Simulation summary

* B3 ZnO, +1.2% strain applied along the [001] axis: PET-OMAD-S (machine-learned potential) (remark: without LO-TO splitting) highest zone-center phonon frequency 385 cm-1; vs experiment: ZnO (P63mc): highest zone-centre phonon = 552 cm⁻¹ (the silent B1 mode, at 10 K, by inelastic neutron scattering, on a single crystal)
* ScAl2CNO (R-3m), +1.5% strain applied along the [11-20] axis: DFT (PBEsol) (remark: without LO-TO splitting) highest zone-center phonon frequency 747 cm-1
* Ti4CuAl5 (P-6m2): HSE06 hybrid DFT (remark: without LO-TO splitting) highest zone-center phonon frequency 345 cm-1
* Nb8Au (I4/mmm): r2SCAN meta-GGA (remark: without LO-TO splitting) highest zone-center phonon frequency 236 cm-1
* La2Se3 (R-3c): SOGGA (remark: without LO-TO splitting) highest zone-center phonon frequency 177 cm-1
* BiScSb2S6 (R3m): rVV10 (remark: without LO-TO splitting) highest zone-center phonon frequency 301 cm-1
* K2TiRuC6 (Fm-3m): DFT (PBEsol) (remark: without LO-TO splitting) highest zone-center phonon frequency 778 cm-1
* AgPbSeF (P4/nmm), biaxial ε∥ = -1%, (001) plane: DFT (PBEsol) (remark: without LO-TO splitting) highest zone-center phonon frequency 250 cm-1